Compound; Symmetry; Case; Method; Remark; Result; expt.
C7H5IO2; P21; at 1.5 GPa; vdW-DF; doubtful; hole mass (harmonic mean over directions) 1.492 m_e; -
fluorite-type SiO2; Fm-3m; -; r2SCAN+D3(BJ); -; volume 7.7 Å³ per atom; SiO2 (P3221): volume 12.57 Å³/atom (diffraction)
orthorhombic perovskite PbZrO3; Pbam; +2% biaxial strain in the (001) plane; GW (G₀W₀@r2SCAN); -; calculated smallest direct gap 3.753 eV; -
InGaS3; P61; at 4.5 GPa; DFT-PBEsol; -; calculated smallest direct gap 2.146 eV; InGaS3 (P61) at ambient pressure: band gap 2.73 eV (imaging spectroscopic ellipsometry)
Y2PbC; P63/mmc; -; DFT-PBEsol; -; "density of states within about 0.2 eV of the Fermi level 0.421 states/eV per atom; shear modulus (Hill average) 48.98 GPa; Young's modulus (Hill average) 121.9 GPa; elastic constant C11 153.3 GPa; elastic constant C12 49.26 GPa; elastic constant C13 40.93 GPa"; -
Ti3Sn; Pm-3m; -2.4% biaxial strain in the (110) plane; DFT (LDA); -; volume 16.4 Å³ per atom; -
Y6As5S; C2/m; +1% biaxial strain in the (001) plane; SevenNet-0 (machine-learned potential); -; volume 24.6 Å³ per atom; -
YFe2Al2; I4/mmm; -; mBEEF; -; formation energy -0.22 eV per atom; -
Ti5Au; P4/mmm; -; HSEsol; -; calculated band gap 0.00 eV; -
ordered Sc2S0.5Se1.5Te; R3m; -; vdW-DF-cx; -; electron effective mass 0.68 electron masses; -
ZrScRu; Pmmm; -; DFT-r2SCAN; -; volume 19.2 Å³ per atom; -
C3H3IO2; Cmce; at 1.5 GPa; r2SCAN+D3(BJ); -; electron effective mass 1.78 electron masses; -
La3SeO3; R-3; -; SevenNet-l3i5 (machine-learned potential); without LO-TO splitting; highest zone-center phonon 403 cm⁻¹; -
Y2AsBi; P4/mmm; on the lattice of Y2AsSb; DFT-r2SCAN; -; "mean distance to the nearest neighbour 3.014 Å; mean distance from the Bi site to its 6 nearest neighbours 3.015 Å"; -
Hf5RhRu4; P4/mmm; -1% biaxial strain in the (001) plane; DFT-r2SCAN; -; strain normal to the (001) plane 0.692 %; -
cubic Laves phase ScCo2; -; -; OFR2; -; calculated band gap 0.00 eV; band gap 0 eV (MgCu2 type, a metal, no gap)
YBr3; R-3; -; rVV10; -; bulk modulus 14 GPa; -
Ir2Ni4In2C; P4/mmm; -; MACE-MPA-0 (machine-learned potential); -; "shear modulus (Hill average) 57.73 GPa; Young's modulus (Hill average) 156.0 GPa; elastic constant C11 259.2 GPa; elastic constant C12 115.1 GPa; elastic constant C13 151.7 GPa; elastic constant C33 213.8 GPa"; -
Co4NiCu3; R-3m; -; EAM (force field); -; "shear modulus (Hill average) 65.54 GPa; Young's modulus (Hill average) 172.7 GPa; elastic constant C11 272.4 GPa; elastic constant C12 114.1 GPa; elastic constant C13 89.96 GPa; elastic constant C33 288.7 GPa"; -
La2TiN2Se2; I4/mmm; on the lattice of La2ZrN2Se2; HSE12; -; calculated smallest direct gap 1.213 eV; -
Pt2Te3; R-3m; -; DFT-HSE06; -; calculated band gap 0.00 eV; -
Fe2InS2; I4/mmm; -; MS-PBEl; -; density of states within about 0.2 eV of the Fermi level 0.365 states/eV per atom; -
CeRuSbO; P4/nmm; on the lattice of CeRuAsO; MS1; -; magnetic moment 0.19 μB per atom; -
PbTi2SnO6; Fm-3m; at 8 GPa; B3PW91; -; volume 11.6 Å³ per atom; -